Simulation summary

compound  symmetry  system  experimental value  functional  remark  result
monoclinic Ga2AlInTeSe3  Cm, No. 8  -  -  PET-OMat-S+D3(BJ) (machine-learned potential)  -  bulk modulus B 23 GPa
Hf2ZrTe3H6  Cm  -  -  hybrid DFT (HSE06)  -  theoretical lowest direct bandgap 1.263 eV
orthorhombic Cd3S2Se  Immm, No. 71  at 1.5 GPa  -  DFT (r2SCAN)  -  theoretical lowest direct bandgap 0.320 eV
niggliite (SnPt)  -  +0.75% biaxial strain in the (0001) plane  -  HISS  without LO-TO splitting  ω_max(Γ) 201 1/cm
tetragonal Bi2O2Te  I4/mmm, No. 139  -0.8% biaxial strain in the (110) plane  -  hybrid DFT (HSE06)  -  volume 19.8 Å3/atom
tetragonal manganese iron osmium silicide Mn2FeOsSi8  I4/mmm, No. 139  -  -  hybrid DFT (HSE06)  -  DOS near EF (about ±0.4 eV) 0.246 states/eV per atom; ω_max(Γ) of the simulation cell 546.9 1/cm
hexagonal NbZr3C2N2  P-6m2, No. 187  -  -  rev-vdW-DF2  -  DOS near EF (about ±0.2 eV) 0.373 states/eV per atom
beta-Sn  I41/amd  -  volume 27.06 Å³/atom (298 K, diffraction)  OFR2  -  volume 26.9 Å3/atom
cubic TaFePbSrO6  F-43m, No. 216  -  -  hybrid DFT (HSE06)  not the ground state  lowest ω_opt(Γ) (< 0 if imaginary) -115.7 1/cm
Mg4Rh3Ir  R-3m  -  -  DFT (LDA)  -  DOS near EF (about ±0.2 eV) 0.760 states/eV per atom
Mg5S4Se  I4/mmm  -  -  DFT (PBEsol)  doubtful  me* 0.33 mₑ
orthorhombic Ru-Cu-Al compound Ru3CuAl4  Pmmm, No. 47  -  -  DFT (PBEsol)  -  electron-phonon resistivity at 300 K 6.3 μΩ cm
La2CoGa  R3m  -  -  hybrid DFT (HSE06)  doubtful: the average over energy may be far from the value at the Fermi level itself, and can even change the other way  DOS near EF (about ±0.2 eV) 0.439 states/eV per atom
tetragonal Mn-Pb compound Mn3Pb  P4mm, No. 99  -  -  DFT (PBEsol)  -  net magnetization 0.00 Bohr magnetons per atom
trigonal manganese tantalum gallium carbide MnTaGaC  P-3m1, No. 164  -  -  hybrid DFT (HSE06)  doubtful  volume 13.3 Å3/atom
trigonal rubidium sodium zirconium fluoride RbNaZrF6  P312, No. 149  -  -  PET-MAD-S 1.6 (machine-learned potential)  -  lowest ω_opt(Γ) (< 0 if imaginary) 66.59 1/cm
Ag2GeS2Te  Imm2  on the lattice of Ag2SnS2Te  -  DFT (r2SCAN)  -  mean NN distance 2.436 angstrom; ⟨d⟩ from the Ge site to its 2 NNs 2.224 angstrom
chalcopyrite BeGeAs2  -  -  -  OFR2  -  volume 19.7 Å3/atom
trigonal magnesium zinc oxide MgZn2O3  P-3m1, No. 164  -  MgZn2O3 (alloy, P63mc): band gap 3.99 eV (film, optical transmission)  r2SCAN+rVV10  -  theoretical lowest direct bandgap 2.591 eV
rhombohedral potassium lanthanum telluride KLaTe2  R-3m, No. 166  -  -  r2SCAN+D4  -  static εr 11.8
orthorhombic zirconium tungsten nitride Zr3WN4  Pmm2, No. 25  -  -  PET-OMat-S (machine-learned potential)  -  modulus of rigidity (Hill average) 140.9 GPa; aggregate Young's modulus Y (VRH) 359.5 GPa; νH 0.275; polycrystalline P-wave velocity 7.016 km/s; polycrystalline transverse sound velocity 3.906 km/s; θD from the mean sound velocity 573.1 K
CuF3  R-3c  -2.4% biaxial strain in the (10-10) plane  -  DFT (PBEsol)  -  energy relative to the unstrained structure 4.561 meV/atom; average of the two in-plane principal stresses (tension taken as positive) -2.573 GPa
monoclinic rubidium sodium indium iodide Rb2NaInI4  P2/m, No. 10  -  -  hybrid DFT (HSE06)  -  mean interatomic distance between iodine and its 6 nearest neighbouring atoms 3.568 angstrom
orthorhombic cobalt nickel vanadium silicide CoNiVSi3  I2_12_12_1, No. 24  -  -  r2SCAN+rVV10  -  E_form -0.45 eV per atom